Computed values

At the MACE-MPA-0 (machine-learned potential) level, ZrSiC2 [P63mc, hexagonal] (remark: without LO-TO splitting) shows an ω_max(Γ) of 659 cm^-1.
At the PET-OMAD-S (machine-learned potential) level, Al3PAs2 [Imm2, orthorhombic] (remark: without LO-TO splitting) shows an ω_max(Γ) of 413 cm^-1.
According to PBEsol, ordered AlSb0.25P0.25As0.5 [Pm, monoclinic] (-0.75% uniaxial strain along [001]) (remark: without LO-TO splitting) has an ω_max(Γ) of 405 cm^-1.
At the CHGNet 0.3.0 (machine-learned potential) level, Sr3HfVO7 [I4mm, tetragonal] (remark: without LO-TO splitting) shows an ω_max(Γ) of 634 cm^-1.
According to MACE-MPA-0 (machine-learned potential), magnesium silicon arsenide [R-3m, rhombohedral] (+3% biaxial strain in the (0001) plane) (remark: without LO-TO splitting) has an ω_max(Γ) of 277 cm^-1.
At the PBEsol level, Si2CGe [I-42d, tetragonal] (remark: without LO-TO splitting) shows an ω_max(Γ) of 701 cm^-1.
According to PBE, indium monotelluride [Fm-3m, cubic] (at 4.5 GPa) (remark: without LO-TO splitting) has an ω_max(Γ) of 103 cm^-1.
At the PBE+D4 level, ordered InSe0.5S0.5 [P-6m2, hexagonal] (remark: without LO-TO splitting) shows an ω_max(Γ) of 276 cm^-1.
At the PET-OMat-S (machine-learned potential) level, WTiV2O8 [Cmmm, orthorhombic] (remark: without LO-TO splitting) shows an ω_max(Γ) of 864 cm^-1.
According to PBEsol, TiSiC2 [P3m1] (+1.5% biaxial strain in the (0001) plane, other dimensions held) (remark: without LO-TO splitting) has an ω_max(Γ) of 698 cm^-1.
At the SevenNet-l3i5 (machine-learned potential) level, ZrMoSi2 [Pmm2, orthorhombic] (remark: doubtful: it relaxed to a cell whose proportions differ from the given one's by over 8%; without LO-TO splitting) shows an ω_max(Γ) of 378 cm^-1.
At the MACE-MPA-0 (machine-learned potential) level, chalcopyrite cadmium germanium arsenide (+0.75% biaxial strain in the (001) plane) (remark: without LO-TO splitting) shows an ω_max(Γ) of 230 cm^-1. As measured, CdGeAs2 (I-42d) has a highest zone-centre phonon of 274 cm⁻¹ (at room temperature, by Raman scattering, on a slice of an ingot).